ScPtSi (Pnma) / DFT-r2SCAN / ρ_calc 8.95 g/cc / energy relative to competing phases -56 meV per atom / cohesive energy Ec 6.06 eV atom⁻¹ / density of states at the Fermi level 0.36 per eV per atom
Tl2SiSe3 (P-1) / DFT-r2SCAN / formation enthalpy -0.57 eV atom⁻¹
BaTi2Nb2O6 (P4/mmm), (001) slab / DFT-r2SCAN / γ_surf 1.22 J/m²
K2Sr(SO4)2 (C2) / DFT-r2SCAN (remark: without LO-TO splitting) / highest optical phonon frequency at Γ 1157 cm^-1
YbFe6Ge6 (P6/mmm) / DFT-r2SCAN / maximum magnetic moment on an individual atom 2.56 μB / saturation magnetization 0.00 T / absolute DOS spin polarization at EF 0.00 % / ferromagnetic stabilization energy relative to the lowest competing magnetic order -23 meV per magnetic atom [measured: ordered moment = 1.5 μB (for Fe, roughly, below 63 K, by neutron diffraction, on a single crystal)]
Ho2Hg (Pnma) / rev-vdW-DF2 / formation enthalpy -0.41 eV atom⁻¹
HfGe (Pnma) / HSE06, intrinsic part, bands filled at 300 K / spin-Hall conductivity (SHC) at the HSE06 level -1327 ħ/e S/cm / HSE06 spin Hall conductivity with spin polarization parallel to the spin current 192 ħ/e S/cm
TaNi5Zn2 (P4/mmm) / DFT-r2SCAN / formation enthalpy -0.28 eV atom⁻¹
Sc4TiN5 (I4/m), wavelength: 555, thickness: 200 / DFT-PBEsol / a* 1 / CIE b* -4 / chroma 4 / α_sol (flat surface) 60 % / light transmittance τv of a layer of thickness 200 nm under daylight illumination 1 % / width of the hyperbolic energy window 0.00 eV
Hf2(CN2)N2 (P-3m1) / a calculation of effective masses (r²SCAN on HSE06's structure, without spin-orbit coupling) / splitting between the spin-up and spin-down conduction band minima 0.00 eV / splitting between the lowest and next conduction bands at the conduction band minimum 1.38 eV / minimum energy spacing between the highest and second-highest valence bands near the band edge 0.60 eV / smallest principal effective mass of holes 0.65 m₀ / mh* along the heaviest direction 3.06 m₀ / absolute VBM offset between spin channels 0.00 eV
Hg5Se4S (R3m) / DFT-r2SCAN / incompressibility 51 GPa
TiSn3O8 (Immm) / Boltzmann equation in the hybrid HSE06 / proportion of κ_lat carried by interband phonon tunnelling at 300 K in HSE06 2.02 % / HSE06 Boltzmann-transport lattice thermal conductivity anisotropy (highest/lowest direction) at 300 K 1.50 / smallest principal value of the HSE06 BTE lattice thermal conductivity tensor at 300 K 17.27 W/(m·K) / mean relative phonon linewidth at 300 K (HSE06) 1.4 % / average lattice thermal conductivity at 300 K from the Boltzmann transport equation (HSE06) 20.95 W/(m·K)